First-principles data

compound & space group & case & method & remark & result & measured \\
\hline
bismuth oxide & #199 & - & HSE06 & - & theoretical least direct gap 3.25 eV; theoretical band gap with spin-orbit coupling 2.67 eV & Bi2O3 (α): band gap 2.85 eV (indirect); Bi2O3 (β, tetragonal, P-421c): band gap 2.58 eV \\
Ta$_5$Se$_2$ & #139 & - & r2SCAN+D4 & - & formation energy -0.5 eV/atom & - \\
Na$_2$LaNdTe$_4$ & #8 & - & r2SCAN & 4f levels left out & theoretical least direct gap 1.41 eV; theoretical band gap with spin-orbit coupling 1.06 eV & - \\
AcZrO$_2$N & #7 & - & r2SCAN & - & theoretical least direct gap 2.84 eV & - \\
wurtzite-derived zinc antimony nitride & - & (100) surface & r2SCAN+rVV10 & - & ionization potential 5.8 eV & - \\
CdBe$_4$Te$_5$ & #119 & interstitial H (H$_{i}$) & the study of a defect in HSE06 (with r2SCAN+rVV10's lattice and size correction) & - & defect's donor level by HSE06, below the conduction-band bottom 1.71 eV; defect's acceptor level by HSE06, above the valence-band top 0.73 eV; defect's deepest level by HSE06, from the nearer band edge 0.73 eV; formation energy of interstitial H⁺ at the valence-band top, from H2 gas, by HSE06 1.43 eV & - \\
Na$_2$Sr$_4$(O$_2$)$_5$ & #2 & - & r2SCAN & - & volume 14 Å³/atom & - \\
Bi15CuTi15MoO56 & C2 & - & r2SCAN & - & volume 13 Å³/atom & - \\
Ir$_2$SnSb$_4$Te & #58 & - & r2SCAN & - & volume 26 Å³/atom & - \\
CuMgVO$_4$ & #74 & - & r2SCAN+U & - & volume 10 Å³/atom & - \\
BaLa$_3$Al$_4$O$_{12}$ & #229 & - & r2SCAN & the magnetic order is undecided & largest atomic moment 0.08 μB; magnetisation 0.05 T; size of the spin polarisation at Fermi level 75 %; lead of parallel spins over the best other order 1 meV per magnetic atom & - \\
iron monoaluminide & #11 & - & r2SCAN & - & spin polarisation of the current, negative for the minority spin 0.00 %; lowest plasma frequency of any direction 2.01 eV; highest plasma frequency of any direction 3.55 eV; resistivity times mean free path 17.9 10⁻¹⁶ Ω m²; resistivity times mean free path, along the best axis 11.9 10⁻¹⁶ Ω m²; resistivity times mean free path, along the worst axis 32.2 10⁻¹⁶ Ω m² & - \\
ordered WSe$_{0.5}$S$_{1.5}$ & #64 & interstitial H (H$_{i}$) & r2SCAN+rVV10, against HSE06's band edges & - & defect's deepest level, from the nearer band edge 0.39 eV; defect's donor level, below the conduction-band bottom 0.39 eV; defect's acceptor level, above the valence-band top 1.16 eV; formation energy of interstitial H⁺ at the valence-band top 1.30 eV & - \\
Ca$_2$LaReO$_4$(PO$_4$)$_2$ & #141 & (100) surface & r2SCAN & - & surface energy 0.5 J/m2 & - \\
Zn$_3$Ga$_4$Al$_3$Ge$_3$N$_{13}$ & #173 & - & r2SCAN & - & volume 11 Å³/atom & - \\
Y6Nb21C26 & Fm-3m & - & r2SCAN & - & shear modulus 173 GPa; Young's modulus 422 GPa & - \\
La$_2$SmO$_3$I$_3$ & #67 & - & DD-r2SCANH & 4f levels left out & excess of the least direct gap over the band gap by DD-r2SCANH 0.02 eV & - \\
LiMnP$_3$O$_9$ & #19 & - & r2SCAN+U & the magnetic order is undecided & magnetic moment 0.0 μB/atom & - \\
Zr12CdTlC6Te4 & P-6 & - & r2SCAN & - & density 7.55 g/cm³; cohesive energy 6.17 eV/atom; states at Fermi level 0.191 per eV per atom & - \\
Cs$_2$Zr$_9$Ru$_{12}$Al$_5$Bi$_2$ & #115 & - & PBEsol & - & formation energy -0.6 eV/atom & - \\
MgInAlSiO$_6$ & #146 & - & r2SCAN & - & formation energy -2.7 eV/atom & - \\
SrHfSiO$_5$ & #15 & - & HSE06 & - & electronic permittivity 3.19; lowest optical vibration at Γ 33 cm⁻¹; highest vibration at Γ, with the longitudinal shift 989 cm⁻¹ & - \\
Sm2SnSb & R-3m & (10-11) surface & r2SCAN & - & work function 3.0 eV & - \\
SrLaAlTiO$_6$ & #146 & - & HSE06 & - & theoretical band gap 4.6 eV & - \\
Sr$_3$Ag$_2$S$_4$ & #166 & - & HSE06 & - & theoretical band gap 2.7 eV & - \\
Fe$_{14}$Si$_4$Te$_5$ & #65 & - & r2SCAN & - & shear modulus 23 GPa; Young's modulus 64 GPa & - \\
LiCuZnAl & #216 & - & r2SCAN & - & magnetic moment 0.0 μB/atom & - \\
Na$_3$SbO & #36 & - & r2SCAN+rVV10 & - & formation energy -1.0 eV/atom & - \\
paraelectric barium aluminate & - & - & r2SCAN & - & volume 15 Å³/atom & volume 14.88 Å³/atom (diffraction) \\
Be$_2$(BO$_3$)F & #167 & neutral vacancy on the O sublattice (V$_{O}$) & r2SCAN & - & change of the net moment by a vacancy 0.00 μB & - \\
Y$_{11}$ThTa$_3$TcO$_{28}$ & #3 & - & r2SCAN & - & density 6.52 g/cm³; energy above competing phases 4 meV/atom; cohesive energy 7.29 eV/atom & - \\
MgZn$_2$Cl$_6$ & #59 & - & r2SCAN+rVV10 & - & bulk modulus 20 GPa & - \\